Computed values

CsBi4F13 (I-4) by r2SCAN meta-GGA → r2SCAN-calculated gap in the absence of spin-orbit effects 5.61 eV
P2Rb2Sn (Ibam) by r2SCAN meta-GGA → r2SCAN-calculated gap in the absence of spin-orbit effects 1.66 eV
Na2GaBSe4 (I-4) by r2SCAN meta-GGA → r2SCAN-calculated gap in the absence of spin-orbit effects 2.72 eV
LiNb13O33 (C2/m) by r2SCAN meta-GGA → r2SCAN-calculated gap in the absence of spin-orbit effects 2.25 eV
CdCsPbRb (P21/m) by r2SCAN meta-GGA → r2SCAN-calculated gap in the absence of spin-orbit effects 0.41 eV
Cl8H2TaTl (P-1) by r2SCAN meta-GGA → r2SCAN-calculated gap in the absence of spin-orbit effects 2.90 eV
C22H20Ag2F6N4O6S2 (P-1) by r2SCAN meta-GGA → r2SCAN-calculated gap in the absence of spin-orbit effects 3.05 eV
C18H22N4O8 (P-1) by r2SCAN meta-GGA → r2SCAN-calculated gap in the absence of spin-orbit effects 2.07 eV
Ca3Ti2O7 (I4/mmm) by r2SCAN meta-GGA → r2SCAN-calculated gap in the absence of spin-orbit effects 2.30 eV; vs experimental value: Ca3Ti2O7 (Cmc21): band gap = 3.94 eV (single crystal, 300 K, optical absorption)
Tl6SCl4 (P4/mnc) by r2SCAN meta-GGA → r2SCAN-calculated gap in the absence of spin-orbit effects 1.82 eV
VFeBeAl (F-43m) by r2SCAN meta-GGA → r2SCAN-calculated gap in the absence of spin-orbit effects 0.46 eV
AuS (C2/m) by r2SCAN meta-GGA → r2SCAN-calculated gap in the absence of spin-orbit effects 0.57 eV
S2Ti (P63mc) by r2SCAN meta-GGA → r2SCAN-calculated gap in the absence of spin-orbit effects 0.24 eV; vs experimental value: S2Ti (P-3m1): band gap = 0.3 eV (give or take 0.1, an indirect gap, at an unstated temperature, by angle-resolved photoemission, on a nearly stoichiometric sample)
BaCl4KLi (P21/m) by r2SCAN meta-GGA → r2SCAN-calculated gap in the absence of spin-orbit effects 5.76 eV
KPPb (P63mc) by r2SCAN meta-GGA → r2SCAN-calculated gap in the absence of spin-orbit effects 0.79 eV
C12H16INO2S (P21) by r2SCAN meta-GGA → r2SCAN-calculated gap in the absence of spin-orbit effects 3.98 eV
La6Ge3Se14 (P3) by r2SCAN meta-GGA → r2SCAN-calculated gap in the absence of spin-orbit effects 1.32 eV
Ag2ScInS4 (I-4) by r2SCAN meta-GGA → r2SCAN-calculated gap in the absence of spin-orbit effects 1.93 eV
CaCl8Na2Pb (P2/m) by r2SCAN meta-GGA → r2SCAN-calculated gap in the absence of spin-orbit effects 1.03 eV
LiOTl (R-3m) by r2SCAN meta-GGA → r2SCAN-calculated gap in the absence of spin-orbit effects 1.88 eV
AuCsK2O2 (Pnma) by r2SCAN meta-GGA → r2SCAN-calculated gap in the absence of spin-orbit effects 2.57 eV
Br2F2PbTl2 (I4/mmm) by r2SCAN meta-GGA → r2SCAN-calculated gap in the absence of spin-orbit effects 2.90 eV
InMgS4Y (Imma) by r2SCAN meta-GGA → r2SCAN-calculated gap in the absence of spin-orbit effects 1.20 eV
BLaN2 (R-3c) by r2SCAN meta-GGA → r2SCAN-calculated gap in the absence of spin-orbit effects 2.43 eV